Calculated properties

r2SCAN meta-GGA gives Cd at the Ga position (site 1 of 2) in InGa2As3 in C2221 (on 1 of 8 sublattice sites) a unit cell dimension a of 5.852 Å, a cell length b of 17.49 Å, a cell parameter along the c axis of 5.847 Å, a mean dopant–neighbour distance over the 4 closest atoms of 2.605 Å and a relative change in volume per atom of 1.625 %.
GGA-PBEsol predicts that As substituting for Te (3-fold site) in In2Te3 in Cm (1 in 21) has a unit cell dimension a of 7.492 Å, a cell length b of 13.04 Å, a cell parameter along the c axis of 4.296 Å, a mean dopant–neighbour distance over the 3 closest atoms of 2.621 Å and a relative change in volume per atom of -1.724 %.
r2SCAN meta-GGA predicts that Co2P2O7 in C2/m (remark: doubtful) has a unit cell dimension a of 6.468 Å, a cell length b of 8.203 Å, a cell parameter along the c axis of 4.529 Å and an average distance from Co to its 6 nearest neighbors of 2.114 Å.
As measured, Ba3CaRu2O9 (P63/mmc) has a = 5.891, c = 14.571 Å (diffraction). HSE06 hybrid DFT gives 6H-perovskite Ba3CaRu2O9 (remark: not the ground state) a unit cell dimension a of 5.901 Å and a cell parameter along the c axis of 14.27 Å.
GGA-PBEsol gives a (11-20) film of KScSe2 (about 14 Å thick (on the ordered crystal's own axes)) a unit cell dimension a of 6.796 Å, a cell length b of 7.670 Å, an avg. NN distance rNN of 2.762 Å and a distance between the outermost atomic planes of 12.55 Å.
r2SCAN meta-GGA predicts that S at the P position (next to 6 Nb) in Ta3Nb5As3P5 in P1 (on 1 of 10 sublattice sites) has a unit cell dimension a of 3.379 Å, a cell length b of 6.242 Å, a cell parameter along the c axis of 13.26 Å, a mean dopant–neighbour distance over the 6 closest atoms of 2.543 Å and a relative change in volume per atom of -0.166 %.
r2SCAN meta-GGA gives O at the N position (next to 3 Ca and 3 Nb) in Ca4HfNb3N8 in R-3m (6.25% O doping) a unit cell dimension a of 6.405 Å, a cell parameter along the c axis of 16.63 Å, a mean dopant–neighbour distance over the 6 closest atoms of 2.358 Å and a relative change in volume per atom of 0.106 %.
r2SCAN meta-GGA gives Cd at the Ta position in TaPd2 in Immm (on 1 of 9 sublattice sites) a unit cell dimension a of 2.936 Å, a cell length b of 3.768 Å, a cell parameter along the c axis of 8.484 Å, a mean dopant–neighbour distance over the 12 closest atoms of 2.834 Å and a relative change in volume per atom of 0.732 %.
r2SCAN meta-GGA gives Br substituting for I in Rb3OI in Pm-3m (1 in 7) a unit cell dimension a of 5.562 Å, a mean dopant–neighbour distance over the 12 closest atoms of 3.888 Å and a relative change in volume per atom of -0.719 %.
r2SCAN meta-GGA predicts that Mg3In2O6 in R3m has a unit cell dimension a of 3.428 Å and a cell parameter along the c axis of 41.32 Å.
r2SCAN meta-GGA predicts that CdHgZn6Te8 in Cm has a unit cell dimension a of 30.02 Å, a cell length b of 4.386 Å and a cell parameter along the c axis of 7.587 Å.
r2SCAN meta-GGA gives Na substituting for Fe in FeSi2 in P4/mmm (5.56% Na) a unit cell dimension a of 2.696 Å, a cell parameter along the c axis of 5.134 Å, a mean dopant–neighbour distance over the 8 closest atoms of 2.496 Å and a relative change in volume per atom of 1.744 %.
r2SCAN meta-GGA predicts that Ca at the Sr position in strontium dioxide in Cmcm (on 1 of 12 sublattice sites) has a unit cell dimension a of 5.093 Å, a cell length b of 8.271 Å, a cell parameter along the c axis of 4.870 Å, a mean dopant–neighbour distance over the 8 closest atoms of 2.457 Å and a relative change in volume per atom of -1.625 %.
r2SCAN meta-GGA gives Cd substituting for Ge in Hf4Co7Ge6 in Im-3m (1 in 12) a unit cell dimension a of 7.808 Å, a mean dopant–neighbour distance over the 5 closest atoms of 2.612 Å and a relative change in volume per atom of 1.130 %.
r2SCAN meta-GGA gives Sr at the Ca position in Ca2PtZn3Ga4 in P-4m2 (on 1 of 8 sublattice sites) a unit cell dimension a of 4.216 Å, a cell parameter along the c axis of 10.66 Å, a mean dopant–neighbour distance over the 16 closest atoms of 3.335 Å and a relative change in volume per atom of 0.868 %.
r2SCAN meta-GGA gives Sb substituting for Hg in HgTe in F-43m (1 in 16) a unit cell dimension a of 6.623 Å, a mean dopant–neighbour distance over the 4 closest atoms of 2.999 Å and a relative change in volume per atom of 1.992 %.